[optB88-vdW] PbSe (space group Cmcm), sheet, 4 layers: electron affinity = 3.66 eV; vs measured: PbSe (Fm-3m): electron affinity = 4.2 eV
[PBE+D3(BJ)] In2AlSb3 (space group I-4m2), (100) surface, 6.8 Å film (remark: doubtful: it includes the strain energy of another functional's geometry): surface formation energy = 0.65 J/m2
[PET-OMat-S (machine-learned potential)] Hf2ZrC3 (hafnium zirconium carbide) (space group No. 71): enthalpy of formation = -0.97 eV atom⁻¹
[HSE06@PBE] Li2PtF6 (space group P42/mnm), (001) surface, 9.2 Å film: calculated lowest direct bandgap = 4.710 eV
[SevenNet-0 (machine-learned potential)] C15 Fe2Sc, Zr dopant on a Sc site, 1 out of 8: substitution energy = -0.05 eV
[PET-OMAD-S (machine-learned potential)] Tl2Pt4P3I3 (space group No. 156): enthalpy of formation = -0.26 eV atom⁻¹
[GFN1-xTB (tight binding)] zinc-blende GeC: ΘD (elastic) = 623.0 K
[MACE-MPA-0 (machine-learned potential)] AlIn5N2Sb4 (space group No. 6), neutral Sb-site vacancy (site 1 of 4), 24-atom simulation cell, with respect to the elemental phases: defect formation energy = 1.20 eV
[PBEsol] A7 Sb, neutral lattice vacancy, 32-atom simulation cell, with respect to the elemental phases: defect formation energy = 1.51 eV; vs measured: Sb (rhombohedral, R-3m): vacancy formation energy = 1.4 eV
[PBE] (0001) intermetallic Mg3Au surface (space group No. 165), 12.9 Å slab: surface formation energy = 0.79 J/m2
[LDA] (110) B1 SrS surface, 12.8 Å slab: surface formation energy = 1.09 J/m2
[r2SCAN] (001) wolframite-type NbScO4 surface, 5.1 Å slab: surface formation energy = 1.27 J/m2
[r2SCAN] HfGeTi2O8 (space group P3): a = 5.922 Å, cell length c = 9.691 Å
[LDA] (001) cubic ZrN surface, 6.9 Å slab: work function Φ = 2.47 eV; vs measured: ZrN (Fm-3m): work function = 3.9 eV
[PBE+D3] GeS2 (space group No. 137), nanosheet, 2L: cleavage energy = 0.27 J/m2
[PBE0@PBE] MgF2 (magnesium fluoride) (space group No. 205), (001) facet, 10.0 Å slab: calculated lowest direct bandgap = 8.443 eV; vs measured: bulk MgF2 (P42/mnm): band gap = 12.4 eV (reflectance)
[PBEsol] Ga4AlN5 (space group I-4): speed of sound (shear waves, polycrystal) = 4.421 km/s, ΘD (elastic) = 654.3 K
[PET-OMat-S (machine-learned potential)] Co3Ge2 (space group P-6m2), (11-20) surface, 5.8 Å film: surface formation energy = 1.37 J/m2
[rev-vdW-DF2] (11-20) Al2GaPAs2 surface (space group No. 156), 7.9 Å slab: electron affinity = 4.34 eV
[LDA] (100) t-HfO2 surface, 3.5 Å slab: ionization energy = 6.34 eV
[PBE] intermetallic Zr2MoRh3 (space group No. 166), neutral Zr-site vacancy, 24-atom simulation cell, with respect to the elemental phases: defect formation energy = 2.98 eV
[r2SCAN] MgZnO2 (magnesium zinc oxide) (space group No. 166), (10-10) facet, 5.2 Å slab: ionization energy = 4.02 eV
[LDA] Sc2Ge2S5 (space group No. 164), nanosheet, 1 ML: cleavage energy = 0.16 J/m2
[GLLB-SC] WMoTe4 (tungsten molybdenum telluride) (space group No. 8), nanosheet, 2L: average electron effective mass = 0.46 m_0